Calculated properties

With GLLB-SC, we obtain for monoclinic Ga3AlO6 (space group Cm, monoclinic) (remark: doubtful) a hole mass (harmonic mean over directions) of 3.996 m_e.
With LAK, we obtain for tetragonal IrMn (space group P4/mmm, tetragonal) (remark: doubtful) a net moment of 1.53 μB/atom.
Calculations on orthorhombic Sn2ZrTiO6 (space group Pmm2, orthorhombic) (+3% uniaxial strain along [001]) with PBE yield a volume of 14.7 Å³/atom.
Calculations on rhombohedral GaAlN2 (space group R3m, rhombohedral) (R3m order with 25% unlike pairs) with PBEsol yield a calculated band gap of 2.37 eV.
Calculations on Co (space group Fm-3m) with PBE (remark: doubtful) yield a bulk modulus of 210 GPa. In the lab, it shows a bulk modulus of 182 GPa (300 K).
Calculations on Ti (space group Im-3m) (at 2 GPa) with r2SCAN yield a density of states within about 0.2 eV of the Fermi level of 2.164 states/eV per atom, a mean Fermi velocity of 3.071 10⁵ m/s and an enthalpy relative to the P6/mmm structure of 155.3 meV/atom.
With r2SCAN, we obtain for tetragonal Sr2CoCr2O6 (space group I4/mmm, tetragonal) a net moment of 0.91 μB/atom.
With LDA, we obtain for rhombohedral MgGeHf2O6 (space group R3, rhombohedral) (remark: doubtful: it includes the strain energy of another functional's geometry) an energy of formation of -3.05 eV/atom.
With PBE+SOC, we obtain for B1 KI a calculated smallest direct gap of 3.628 eV. In the lab, it shows a band gap of 6.3 eV.
Calculations on HfSnTe3S (space group Pm) with PBE+D3(BJ) yield a volume of 29.1 Å³/atom.
Calculations on trigonal Ti2Mo2CN3 (space group P3m1, trigonal) (-1% uniaxial strain along [0001]) with PBE (remark: doubtful) yield a net moment of 0.15 μB/atom.
Calculations on willemite-II Si3N4 (space group I-43d) (+2% biaxial strain in the (001) plane, other dimensions held) with LDA yield an energy relative to the unstrained cell of 13.30 meV/atom and a mean in-plane stress, positive in tension of 10.87 GPa.
Calculations on rhombohedral CdZnO2 (space group R3m, rhombohedral) (-1% biaxial strain in the (0001) plane) with PBEsol yield a lattice constant a of 3.321 Å, a lattice constant c of 17.11 Å, a density of 6.394 g/cm³, a mean distance to the nearest neighbour of 2.007 Å, a shortest distance from Cd to its first shell of neighbours of 2.153 Å and a longest distance from Cd to its first shell of neighbours of 2.174 Å.
Calculations on cubic La2ScGaO6 (space group Fm-3m, cubic) (at 10 GPa) with MACE-MPA-0 (machine-learned potential) yield a volume of 12.0 Å³/atom.
With r2SCAN, we obtain for tetragonal Ca2HfZrO6 (space group P4/mmm, tetragonal) (on the lattice of Sr2HfZrO6) a calculated smallest direct gap of 4.315 eV.
Calculations on rhombohedral InGa4P3As2 (space group R3m, rhombohedral) with PET-OMAD-S (machine-learned potential) yield a volume of 22.1 Å³/atom.
Calculations on YCl (space group R-3m) with PBE+D3(BJ) yield a density of states at the Fermi level of 2.123 states/eV per atom and a mean Fermi velocity of 1.151 10⁵ m/s.
With WC, we obtain for monoclinic Cd5HgS3Se3 (space group Cm, monoclinic) a mean electron mass of 0.05 m_e.
Calculations on monoclinic Fe6Co (space group C2/m, monoclinic) with PBE yield a volume of 11.5 Å³/atom.
With PBEsol, we obtain for vysotskite (PdS) (remark: doubtful: the gap is so narrow that the bands may be crossed or inverted) a calculated band gap of 0.02 eV. In the lab, it shows a band gap of 1.6 eV.
Calculations on rhombohedral Cd2AsCl (space group R-3m, rhombohedral) with PBEsol+D3 (remark: doubtful: it includes the strain energy of another functional's geometry) yield an energy of formation of -0.33 eV/atom.
With PBEsol, we obtain for a two-dimensional structure of CdI2 (+3% biaxial strain in its plane) a lowest optical phonon at the zone centre (negative if imaginary) of 50.01 cm⁻¹.
With PBEsol, we obtain for monoclinic AgBi2S3Br (space group P21/m, monoclinic) (+1.2% uniaxial strain along [100]) a hole mass (harmonic mean over directions) of 0.505 m_e, an energy relative to the unstrained cell of 0.365 meV/atom and a uniaxial stress, positive in tension of 0.472 GPa.
With GLLB-SC, we obtain for a two-dimensional structure of WMoSe4 (+2.25% uniaxial strain along a shortest lattice vector) a mean electron mass of 0.41 m_e.